C6H8N2O4 (P21/c): theory against experiment

Volume
- calculated, r2SCAN+D4: 9.732 Å³/atom
- calculated, r2SCAN+rVV10: 9.3 Å³/atom
- calculated, rVV10: 9.761 Å³/atom
- calculated, r2SCAN+D3(BJ): 9.661 Å³/atom
- calculated, HSE06+D3(BJ): 10.24 Å³/atom
- calculated, vdW-DF3-opt2: 9.542 Å³/atom
- expt.: 10.07 Å³/atom (296 K, diffraction)
- expt.: 10.45 Å³/atom (180 K, diffraction)